Computed values

Formula & Symmetry & System & Method & V/N [Å^3/atom] & observed \\
\hline
YSeH & P-6m2 & - & HSE06 hybrid DFT & 16 & - \\
RbBrCl2 & R-3m & -2% biaxial strain in the (0001) plane & PET-OMAD-S (machine-learned potential) & 29 & - \\
Ta3W2Mo3 & Immm & +1.6% uniaxial strain along [010] & MACE-MPA-0 (machine-learned potential) & 17 & - \\
TaAg2Al5 & I4/mmm & - & HSE06 hybrid DFT & 16 & - \\
Cu2SiTe4 & I-42m & - & r2SCAN meta-GGA & 28 & - \\
Cd2Hg2SeTe3 & Amm2 & - & PET-OMat-S (machine-learned potential) & 35 & - \\
SrCu2Se4 & I41/a & - & DFT (PBEsol) & 24 & - \\
Ni3Cu3Ga2 & Pmmm & +3% biaxial strain in the (010) plane & DFT (PBEsol) & 12 & - \\
1T-platinum disulfide & - & - & r²SCAN+D3(BJ) & 18 & volume 18.26 Å³/atom (diffraction) \\
SrMnBi2 & I-4m2 & at 6 GPa & HSE06 hybrid DFT & 27 & SrMnBi2 (I4/mmm) at ambient pressure: volume 30.32 Å³/atom (diffraction) \\
Ni3Tl2Se2 & R-3m & - & r²SCAN+rVV10 & 18 & - \\
Ba2NiWO6 & Fm-3m & - & DFT (PBEsol) & 13 & volume 13.12 Å³/atom (diffraction) \\